Computed values

Within PBE+U, cubic Co3Cr4LiO12 [Im-3] is found to have an average volume per atom of 10 Å3/atom.

GaAs was studied in revPBE, where its average volume per atom equals 24 Å3/atom. When GaAs (F-43m) is measured, the volume is 22.59 Å³/atom (diffraction).

Sc2Fe4Nb2Si7 [I4/mmm] was studied in PBE, where its average volume per atom equals 14 Å3/atom.

Within r²SCAN, tetragonal Sn2ZnPb2Te5 [P4mm] is found to have an average volume per atom of 31 Å3/atom.

monoclinic Cd2Sn4Se3Te3 [P2/m] (pressure: 4 GPa) was studied in r²SCAN, where its average volume per atom equals 27 Å3/atom.

Within PBE+U, orthorhombic Fe2CuBa2O5 [Immm] is found to have an average volume per atom of 15 Å3/atom.

Within SevenNet-0 (machine-learned potential), PbSiF6 [R-3] (+0.5% biaxial strain in the (10-10) plane) is found to have an average volume per atom of 16 Å3/atom.

Within r2SCAN+D4, In2O [Pn-3m] is found to have an average volume per atom of 21 Å3/atom.